Simulation summary

Compound	Symmetry	Case	lab value	Method	Result
CsTiCuAs$_2$ (cesium titanium copper arsenide)	I-4m2	-	-	PBE	atomic volume 26.2 A^3/atom
intermetallic SrLa$_4$Cd$_2$	I4/mmm	-	-	r2SCAN	ρ 6.01 g/cm3; crystal binding energy relative to isolated atoms 3.01 eV/atom
ZnCrF$_6$ (zinc chromium fluoride)	R-3	-	-	r2SCAN+U	net magnetic moment μ 0.25 μ_B/atom
ZrTiN$_2$ (zirconium titanium nitride)	R-3m	-	-	PBEsol	logarithmic average phonon frequency ω$_{log}$ 32.6 meV; intrinsic London penetration depth 34 nm; clean-limit coherence length 69 nm; superconducting gap variation over the Fermi surface 40 %; twice the first moment of the Eliashberg function α²F(ω) 1153 meV²
CaSiI4	P21/m	-	-	r2SCAN+rVV10	CBM effective mass 0.68 m₀
Li$_3$NbO$_4$ (lithium orthoniobate)	P-1	-	Li3NbO4 (C2/m): volume 9.39 Å³/atom (20 K, diffraction)	r2SCAN+rVV10	atomic volume 10.6 A^3/atom
SrGa$_2$S$_4$ (strontium thiogallate)	I422	temperature: 300	-	Boltzmann equation in PET-MAD, on a structure that the potential relaxed and DFT didn't	relative coherence contribution to the lattice thermal conductivity at 300 K (BTE, machine-learned potential) 5 %; 4ph share of the total scattering rate of heat-carrying phonons at 300 K (phonon BTE with an ML potential) 9 %; thermal-conductivity-weighted median phonon mean free path at 300 K from the BTE with a machine-learning interatomic potential 20.0 nm
SrGa$_2$SnO$_6$ (strontium gallium tin oxide)	C2/m	-	-	HSE06	heat of formation -2.07 eV/atom
TiNiP (titanium nickel phosphide)	Pnma	-	-	PBEsol	ρ 6.29 g/cm3; density of states at the Fermi level 0.68 per eV per atom
intermetallic LiCa$_2$Ga	Fm-3m	-	-	PBEsol	atomic volume 25.3 A^3/atom
WMoS$_4$ (tungsten molybdenum sulfide)	P-6m2	-	WMoS4 (alloy, P63/mmc): band gap 1.4 eV (photoluminescence at ambient conditions)	HSE06+D3	calculated energy gap 1.71 eV
double perovskite barium indium niobate	-	-	-	r2SCAN	pressure coefficient of the mean refractive index -0.94 10⁻³ per GPa; maximum stress-optic constant C 2.61 per TPa; maximum acousto-optic figure of merit M$_2$ for longitudinal waves 0.44 10⁻¹⁵ s³/kg; largest Brillouin scattering figure of merit n⁷p²/ρv 4.1 10⁻⁹ m² s/kg
NbNi3	P63/mmc	-	-	PBEsol	intrinsic resistivity at 300 K 25.2 micro-ohm cm
Zn(NH$_3$)CN$_2$	P2$_1$/c	-	-	G0W0 with spin-orbit coupling	calculated energy gap 5.55 eV
BaSnO$_2$ (barium tin oxide)	C2/c	-	-	r2SCAN, averaged at 300 K	average effective mass of holes 1.71 m₀
fluorite-type barium chloride	-	temperature: 300	-	Boltzmann equation in PET-MAD, on a structure that the potential relaxed and DFT didn't	relative coherence contribution to the lattice thermal conductivity at 300 K (BTE, machine-learned potential) 4 %; 4ph share of the total scattering rate of heat-carrying phonons at 300 K (phonon BTE with an ML potential) 12 %; thermal-conductivity-weighted median phonon mean free path at 300 K from the BTE with a machine-learning interatomic potential 19.5 nm
inverse perovskite Sr$_3$GeO	Pnma	-	-	HSE06	calculated E$_g$^dir 0.78 eV
ScTeCl	P4$_2$/mmc	-	-	derived from perturbation theory for the dielectric response (r2SCAN)	maximum refractive index n over all polarization directions 2.95; max. principal BEC of Sc 5.20 e
intermetallic TiNb$_3$	Cmcm	-	-	r2SCAN	heat of formation 0.03 eV/atom
CsScSnSe$_4$ (cesium scandium tin selenide)	Pm	-	-	r2SCAN+rVV10, at 0 K, by one route	spontaneous polarization 6.5 μC/cm2
Lu$_2$TaReN$_6$ (lutetium tantalum rhenium nitride)	Pc	-	-	HSE06	calculated E$_g$^dir 1.69 eV; calculated E$_g$^SOC 1.60 eV
L12 HfAl3	Pm-3m	-	HfAl3 (I4/mmm): formation enthalpy -148 kJ/mol (powder, 300 K, high-temperature direct drop calorimetry)	r2SCAN	heat of formation -0.41 eV/atom
BaLa$_2$MgO$_5$ (barium lanthanum magnesium oxide)	Immm	-	-	HSE06	heat of formation -3.13 eV/atom
K$_2$NbP$_2$ (potassium niobium phosphide)	Ibam	-	-	r2SCAN+rVV10 with independent particles and HSE06's gap, where absorption reaches 1 per μm	photon energy at α = 1 × 10⁴ cm⁻¹ 0.82 eV
Ga$_2$TaN$_2$ (gallium tantalum nitride)	P6$_3$/mmc	-	-	r2SCAN+rVV10, from the optical spectrum	free-carrier plasma energy 4.45 eV
AgHg2NbF6	P-31m	-	-	r2SCAN	minimum plasma frequency over polarization directions 0.07 eV; total solar absorptance of a smooth, flat surface 52 %; localized surface plasmon resonance quality factor −ε$_1$/ε$_2$ at 633 nm 0.90; reflectance at 633 nm 48 %; daylight transmittance at a film thickness of 10 nm 75 %
Sr$_3$CdZn$_5$O$_9$ (strontium cadmium zinc oxide)	Cc	-	-	r2SCAN	heat of formation -2.02 eV/atom
ZrNbBC	Cmcm	-	-	PBE	ρ 6.92 g/cm3; E$_{compound}$ − E$_{competing}$ phases 45 meV/atom; crystal binding energy relative to isolated atoms 7.61 eV/atom; density of states at the Fermi level 0.33 per eV per atom
Cd$_2$B$_2$O$_5$ (cadmium pyroborate)	P-1	gap: G0W0	-	the Bethe-Salpeter equation (on r2SCAN's bands)	BSE binding energy of the lowest singlet exciton 0.539 eV; energy difference ΔE between the first non-dark singlet state and the lowest singlet state 132 meV
BaAl$_2$Te$_4$ (barium aluminum telluride)	P4/nbm	-	-	r2SCAN+rVV10	Fröhlich α$_e$ 0.80; large electron polaron binding energy 17.8 meV; average energy of the polar LO modes 22 meV; static relative permittivity ε$_s$ entering the polaron model 9.3
intermetallic HfAuAl	Pnma	-	-	r2SCAN	atomic volume 17.9 A^3/atom
lithium palladium iodide Li2PdI6	C2/m	-	-	r2SCAN, of the electrons alone, at long wavelengths	birefringence 1.588; real part of the refractive index 2.649